DFT results

| Formula | Symmetry | Case | Theory | Result | measured |
|---|---|---|---|---|---|
| rock-salt TiC | - | - | SCAN | density of states within about 0.2 eV of the Fermi energy 0.130 states/eV per atom | - |
| ω-Ti | - | at 12 GPa | GGA-PBEsol | average v_F 2.632 10⁵ m/s; Hill shear modulus 70.67 GPa; VRH Young's modulus 184.8 GPa; C11 254.7 GPa; C12 125.2 GPa; C13 90.09 GPa | Ti (P6/mmm) at ambient pressure: shear modulus = 60 GPa (polycrystal, resonant ultrasound), Young's modulus = 152 GPa (polycrystal, resonant ultrasound), C11 = 178.9 GPa (300 K, measured polycrystal stiffness), C12 = 90.2 GPa (300 K, measured polycrystal stiffness), C13 = 60.8 GPa (300 K, measured polycrystal stiffness) |
| InP | - | - | HSE06@PBE | computed smallest valence-to-conduction band gap at the same k-point 1.324 eV | band gap = 1.34 eV (zincblende, 300 K, direct) |
| CuAg3O2 | R-3m | - | GGA-PBEsol | mean atomic volume 16 Å3/atom | - |